Simulation summary

With r2SCAN+rVV10 with independent particles and HSE06's gap, we obtain for KSnSb (space group #186) an electronic contribution to the relative permittivity at the independent-particle level of 10.34, a spread of the absorption onset energy E_onset between polarisations of 0.65 eV, a theoretical maximum solar cell efficiency for a film 500 nm thick of 19.1 % and an α at λ = 589 nm of 19.25 per μm.

With HSE06, we obtain for CaSn(BO3)2 (space group R-3) a V/N of 11.1 Å3/atom. When it is measured, the volume is 10.96 Å³/atom (diffraction).

Calculations on LiCaCl3 (space group #15) with r2SCAN yield a crystal density of 2.03 g/cm^3, an energy above the convex hull of competing phases of 21 meV/atom and a cohesive energy Ec of 3.96 eV per atom.

Calculations on HgVAsO6 (space group #143) (spin-unpolarized) with r2SCAN+rVV10 yield a formation energy from the elements of -1.59 eV per atom.